Formula; Symmetry; Case; Method; Remark; Mean atomic volume [A^3/atom]; experiment
C₁₆H₂₂Br₆F₂N₂Sn; P-1; -; HSE06+D3(BJ); -; 12.3; volume = 12.91 Å³/atom (296 K, diffraction)
CuZnAs; P6₃mc; -; GGA-PBEsol; -; 17.5; -
zirconium trisulfide (ZrS₃); Cmcm; +1.5% uniaxial strain along [001]; GFN1-xTB (tight binding); doubtful: it relaxed to a cell whose proportions differ from the given one's by over 8%; 19.2; -
RbZnAuTe₂; Cmme; -1.2% biaxial strain in the (010) plane; HSE; -; 33.9; -
InSbS₄; P-1; -; GGA-PBEsol; -; 22.4; -
RuBi4Br2; I4/m; -; r2SCAN+D3(BJ); doubtful: the cell's symmetry or starting geometry may have kept it from a lower structure; 31.5; -
tetraarsenic triselenide (As₄Se₃); R-3m; -; r2SCAN+D3(BJ); -; 22.7; -
bismuth telluride (Bi₂Te₃); Fdd2; +1% biaxial strain in the (100) plane; PET-OMat-S (machine-learned potential); doubtful: it relaxed to a cell whose proportions differ from the given one's by over 8%; 39.6; unstrained Bi2Te3 (R-3m): volume = 33.95 Å³/atom (diffraction)
Au₂SnS₂Se; Cmc2₁; -; GGA-PBEsol; -; 25.7; -
V₃Se₄Te₂; P-6m2; -; r2SCAN+D3(BJ); -; 22.7; -
ordered Hg₀.₂Zn₀.₈S₀.₂Se₀.₈; R3m; -; Stillinger-Weber (force field); -; 23.2; -
Hf6GeSi; Pm-3; -; MS-PBEl; -; 19.3; -
TiVInC; P6₃mc; -; SevenNet-0 (machine-learned potential); -; 14.1; -
Bi2GeO5; Cmc21; +2% biaxial strain in the (100) plane; r²SCAN; -; 15.0; unstrained Bi2GeO5 (Cmc21): volume = 14.46 Å³/atom (diffraction)
Hf5MoNi4; P4/mmm; -; GGA-PBEsol; -; 16.0; -
Cu₂Ge; Fm-3m; -; DFT-LDA; -; 14.1; -